Calculated properties

Calculations on beta-ditantalum hydride with r²SCAN yield a DOS near E$_{F}$ (about ±0.2 eV) of 0.476 states/eV per atom, a mean Fermi speed of 5.502 10⁵ m/s, a Drude plasma energy ħω_p averaged over directions of 5.927 eV and a ⟨ρλ⟩ (orientational average) of 9.172 10⁻¹⁶ Ω m².

With r²SCAN, we obtain for TaVW$_{2}$ (Imm2) (cell parameters taken from TaNbW$_{2}$) a DOS near E$_{F}$ (about ±0.2 eV) of 0.858 states/eV per atom, a mean Fermi speed of 4.398 10⁵ m/s, a Drude plasma energy ħω_p averaged over directions of 5.829 eV and a ⟨ρλ⟩ (orientational average) of 8.121 10⁻¹⁶ Ω m².

With PBEsol+SOC, we obtain for BaMn$_{2}$Sb$_{2}$ (I4/mmm) (remark: not the ground state) a DOS near E$_{F}$ (about ±0.2 eV) of 0.877 states/eV per atom, a largest local spin magnetic moment μ$_{spin}$ of 3.373 μB and a maximum absolute local orbital moment of 0.050 μB. In experiments on it, the ordered moment is 3.83 μB (for Mn, at 6 K, by neutron diffraction, on a single crystal).

With r²SCAN, we obtain for BaYPd2P2 (P-3m1) a DOS near E$_{F}$ (about ±0.2 eV) of 0.220 states/eV per atom, a Drude plasma energy ħω_p averaged over directions of 3.731 eV, an in-plane Drude plasma frequency of 4.553 eV, a free-carrier plasma energy in the c direction of 0.541 eV, a ⟨ρλ⟩ (orientational average) of 26.17 10⁻¹⁶ Ω m² and a (ρλ)_ab of 17.58 10⁻¹⁶ Ω m².

Calculations on LaTiPt$_{2}$Ga (I$\bar{4}$m2) with r²SCAN yield a DOS near E$_{F}$ (about ±0.2 eV) of 0.846 states/eV per atom, a Drude plasma energy ħω_p averaged over directions of 3.111 eV, an in-plane Drude plasma frequency of 3.635 eV, a free-carrier plasma energy in the c direction of 1.615 eV, a ⟨ρλ⟩ (orientational average) of 17.17 10⁻¹⁶ Ω m² and a (ρλ)_ab of 12.77 10⁻¹⁶ Ω m².

Calculations on NiAl (P213) with LDA yield a DOS near E$_{F}$ (about ±0.2 eV) of 0.340 states/eV per atom.

Calculations on Hf$_{2}$ZrRh (P4/mmm) (ε = +1.6% along [110], all other strain components zero) with SG4 yield a DOS near E$_{F}$ (about ±0.2 eV) of 0.928 states/eV per atom, a mean Fermi speed of 3.480 10⁵ m/s, a ΔE vs. the undeformed cell of 3.084 meV per atom and a longitudinal stress in uniaxial tension (+) or compression (−) of 3.292 GPa.

With AM05, we obtain for Zr3W2 (I4/mmm) a DOS near E$_{F}$ (about ±0.2 eV) of 1.490 states/eV per atom.

Calculations on CdRhNiHg (F$\bar{4}$3m) with rMS-RPBEl yield a DOS near E$_{F}$ (about ±0.2 eV) of 0.374 states/eV per atom and a mean Fermi speed of 5.077 10⁵ m/s.

With revTPSS, we obtain for BaMnGa$_{2}$Ge (P4/mmm) (+2.4% isotropic strain within the (100) plane) a DOS near E$_{F}$ (about ±0.2 eV) of 0.451 states/eV per atom.

Calculations on MgNi2AuN (P4/mmm) with HSE06 yield a DOS near E$_{F}$ (about ±0.2 eV) of 0.387 states/eV per atom.

Calculations on TaNiSi (F$\bar{4}$3m) (+1% isotropic strain within the (001) plane) with r2SCAN+rVV10 yield a DOS near E$_{F}$ (about ±0.2 eV) of 0.693 states/eV per atom, a mean Fermi speed of 3.984 10⁵ m/s, a Drude plasma energy ħω_p averaged over directions of 4.726 eV, an in-plane Drude plasma frequency of 4.703 eV, a free-carrier plasma energy in the c direction of 4.771 eV and a ⟨ρλ⟩ (orientational average) of 9.453 10⁻¹⁶ Ω m².

Calculations on ZrVMo (P3m1) with r²SCAN yield a DOS near E$_{F}$ (about ±0.2 eV) of 1.026 states/eV per atom, a mean Fermi speed of 3.475 10⁵ m/s, a Drude plasma energy ħω_p averaged over directions of 5.047 eV, an in-plane Drude plasma frequency of 4.428 eV, a free-carrier plasma energy in the c direction of 6.098 eV and a ⟨ρλ⟩ (orientational average) of 8.367 10⁻¹⁶ Ω m².

With HSE06, we obtain for Lu$_{2}$RuNi$_{3}$ (R$\bar{3}$m) (-3.6% isotropic strain within the (10$\bar{1}$0) plane) a DOS near E$_{F}$ (about ±0.2 eV) of 0.639 states/eV per atom, a ΔE vs. the undeformed cell of 26.83 meV per atom and an average in-plane stress (σ$_{xx}$ + σ$_{yy}$)/2 (tensile > 0) of -8.396 GPa.

With r²SCAN, we obtain for HfIrCu (Cmcm) (-0.8% isotropic strain within the (010) plane) a DOS near E$_{F}$ (about ±0.2 eV) of 0.551 states/eV per atom, a ΔE vs. the undeformed cell of 1.826 meV per atom and an average in-plane stress (σ$_{xx}$ + σ$_{yy}$)/2 (tensile > 0) of -2.305 GPa.

Calculations on NbV$_{4}$W (F$\bar{4}$3m) with HSE06 yield a DOS near E$_{F}$ (about ±0.2 eV) of 0.209 states/eV per atom, a Hill-averaged shear modulus G$_{H}$ of 91.27 GPa, a VRH-averaged elastic modulus E of 243.2 GPa, an elastic stiffness c11 of 361.6 GPa, an elastic stiffness c12 of 181.7 GPa and an elastic stiffness c44 of 92.13 GPa.